tetragonal Ta2MoW5 (space group P-4m2)
functional: r2SCAN
phonon-limited in-plane resistivity ρab at room temperature: 5.250 uOhm cm
ρc (phonon-limited, 300 K): 5.037 uOhm cm
electron-phonon coupling parameter: 0.209
mean free path le of conduction electrons at room temperature: 20.75 nm

Ga7P4N3 (space group R3m)
functional: r2SCAN
ΔEf: -0.30 eV per atom

W2Al (space group P-3m1)
functional: SevenNet-0 (machine-learned potential)
Voigt–Reuss–Hill shear modulus: 42.17 GPa
isotropic Young's modulus in the Voigt–Reuss–Hill (VRH) scheme: 120.1 GPa
C11: 346.2 GPa
C12: 229.2 GPa
C13: 213.7 GPa
C33: 349.9 GPa

hexagonal BaTiAs2 (space group P6_3/mmc)
functional: MS-PBEl
atomic volume: 24.8 Å3/atom

trigonal BaCaCd2Ag2 (space group P-3m1)
functional: PBEsol
C33: 42.72 GPa
C44: 12.37 GPa
direction-averaged Drude plasma frequency: 4.317 eV
in-plane Drude plasma frequency: 4.847 eV
direction-averaged ρλ: 15.76 10⁻¹⁶ Ω m²
bulk resistivity × MFP, basal plane: 13.04 10⁻¹⁶ Ω m²

hexagonal LaNi3Cu2 (space group P6/mmm)
functional: HISS+SOC
atomic volume: 14.6 Å3/atom

monoclinic Ca4ZnCuO6 (space group C2/m)
functional: r2SCAN
remark: doubtful
electron band mass: 2.18 mₑ

tetragonal MgAc2O4 (space group I4/mmm)
functional: MACE-MPA-0 (machine-learned potential)
atomic volume: 14.9 Å3/atom

MgSc2CAs (space group P4/mmm)
functional: PBEsol
bulk resistivity × MFP, basal plane: 19.32 10⁻¹⁶ Ω m²
out-of-plane (c-axis) ρλ product: 16.32 10⁻¹⁶ Ω m²
polycrystalline Poisson's ratio ν (Hill average): 0.202
polycrystalline longitudinal sound velocity: 7.081 km s⁻¹
vt (polycrystal): 4.325 km s⁻¹
θD from elastic constants: 558.5 K

rhombohedral Sr3Lu4O9 (space group R3)
functional: mBEEF
reciprocal of the direction-averaged inverse hole effective mass: 1.304 mₑ

ScGaN2 (space group R-3m), +0.8% uniaxial strain along [11-20]
functional: optB86b-vdW
strain energy per atom: 0.543 meV/atom
uniaxial tensile stress (negative in compression): 2.189 GPa

hexagonal SnGe (space group P6_3mc), uniaxially strained by +0.5% along [0001]
functional: HSE06
DOS near EF (about ±0.2 eV): 0.007 states/eV per atom

triclinic SnPbAuBr7 (space group P1)
functional: r²SCAN-L
ΔEf: -0.79 eV per atom

rhombohedral ScGaSb2Te6 (space group R3m)
functional: rVV10
ΔEf: -0.37 eV per atom

β-cristobalite-type germanium oxide (space group I-42d), uniaxially strained by +2.4% along [001]
functional: PBEsol+D3
calculated energy band gap: 3.90 eV
experimental value: unstrained GeO2 (rutile, P42/mnm): band gap = 4.68 eV (10 K, optical absorption)

tetragonal LaRhZnGe2 (space group I-4m2)
functional: r2SCAN
out-of-plane (c-axis) ρλ product: 14.14 10⁻¹⁶ Ω m²

rhombohedral CoPdNi2 (space group R3m)
functional: r2SCAN
ΔEf: 0.06 eV per atom

tetragonal HfV2In4 (space group I4/mmm)
functional: PET-OMat-S (machine-learned potential)
atomic volume: 19.9 Å3/atom

cubic KBa2ReO6 (space group Fm-3m)
functional: PBEsol
remark: doubtful: the cell is unstable against strain in DFT
C11: 190.7 GPa
C12: 35.20 GPa
C44: -7.70 GPa
Voigt–Reuss–Hill shear modulus: 16.34 GPa
isotropic Young's modulus in the Voigt–Reuss–Hill (VRH) scheme: 46.14 GPa
polycrystalline Poisson's ratio ν (Hill average): 0.412

trigonal Ba3Cu2Cd2As4 (space group P-3m1)
functional: HSE06
ΔEf: -0.85 eV per atom

hexagonal Mo3Ru2Ni (space group P-6m2)
functional: HSEsol
DOS near EF (about ±0.2 eV): 0.555 states/eV per atom
Voigt–Reuss–Hill shear modulus: 115.6 GPa
isotropic Young's modulus in the Voigt–Reuss–Hill (VRH) scheme: 308.1 GPa
C11: 455.8 GPa
C12: 270.7 GPa
C13: 194.8 GPa

NbBSe (space group R-3m), +0.75% uniaxial strain along [1-100]
functional: rVV10
DOS near EF (about ±0.2 eV): 0.246 states/eV per atom
strain energy per atom: 0.658 meV/atom
uniaxial tensile stress (negative in compression): 1.781 GPa

CdI2-type nickel(IV) oxide, uniaxially strained by +1.6% along [1-100]
functional: rVV10
remark: doubtful: it relaxed to a cell whose proportions differ from the given one's by over 8%
atomic volume: 10.0 Å3/atom

cubic TiMnRhSn (space group F-43m)
functional: SCAN
calculated smallest valence-to-conduction band gap at the same k-point: 0.734 eV

Cu2CaCl4 (space group P-42m)
functional: PBEsol
remark: without LO-TO splitting
ω_max(Γ): 274 cm⁻¹

LuScAu2O6 (space group P2/m), on the lattice of ScGaAu2O6
functional: PBEsol
remark: doubtful
average ε∞: 7.093
n∞ (orientational average): 2.663

CdSe (space group Fm-3m), at 0.5 GPa
functional: r2SCAN
remark: doubtful: the average over energy may be far from the value at the Fermi level itself, and can even change the other way
DOS near EF (about ±0.2 eV): 0.172 states/eV per atom
Fermi-surface average of vF: 3.159 10⁵ m/s

BaCuIn5 (space group P4/mmm)
functional: PBEsol
volumetric mass density: 7.235 g/cm³
mean NN distance: 2.969 angstrom
a: 4.782 angstrom
unit-cell parameter c: 7.778 angstrom
⟨dNN⟩ (Cu site, 8-fold coordination): 2.804 angstrom

MgCdSi2As4 (space group I-4), +2.4% uniaxial strain along [110]
functional: r²SCAN+D3(BJ)
calculated energy band gap: 1.42 eV

YTi2InC (space group P4/mmm), on the lattice of ScTi2InC
functional: WC
DOS near EF (about ±0.2 eV): 0.651 states/eV per atom

monoclinic CsRb2InCl4 (space group P2/m)
functional: PBEsol
Voigt–Reuss–Hill shear modulus: 7.45 GPa
isotropic Young's modulus in the Voigt–Reuss–Hill (VRH) scheme: 19.59 GPa
highest Γ-point phonon frequency of the simulation cell: 149.9 cm⁻¹
polycrystalline Poisson's ratio ν (Hill average): 0.315
polycrystalline longitudinal sound velocity: 2.897 km s⁻¹
vt (polycrystal): 1.507 km s⁻¹

trigonal Ta2NbWC2 (space group P3m1)
functional: rSCAN
atomic volume: 13.5 Å3/atom